[HSE06+D3] ThOS (thorium oxysulfide) (P4/nmm, tetragonal): theoretical least direct gap = 1.88 eV; vs expt.: band gap 2.22 eV (single crystal, single-crystal optical absorption)
[LAK] Cd4As2I3 (Pa-3, cubic), geometry: r2SCAN-rVV10: theoretical least direct gap = 2.10 eV